DFT results

NaMgBi in R-3m, rhombohedral by PBEsol (remark: doubtful: the gap is so narrow that the bands may be inverted) -> conduction-band effective mass 0.03 mₑ
B20 CrGe in P213 by BEEF-vdW (remark: doubtful) -> cell volume per atom 13.6 Å^3/atom
Sc3Co2Ga in P4/mmm, tetragonal, uniaxial [001] strain of -3.6% by LDA -> calculated E_gap 0.00 eV
GeCu in P63/mmc, hexagonal by PBEsol (remark: doubtful) -> mean Fermi velocity ⟨v_F⟩ 10.17 10⁵ m/s
Al3N2Sb in P3m1, trigonal by HSE06 -> cell volume per atom 15.2 Å^3/atom
BaHN in I4mm, tetragonal by r2SCAN -> static dielectric constant 17.9
FrLuS2 in P63/mmc, hexagonal, in the unit cell of FrLuSe2 by PBEsol -> static dielectric constant 17.7
Pt2Mo-type VNi2 in Immm, -2.4% biaxial strain in the (001) plane by r2SCAN -> cell volume per atom 10.8 Å^3/atom [measured: unstrained VNi2 (Immm): volume = 11.57 Å³/atom (diffraction)]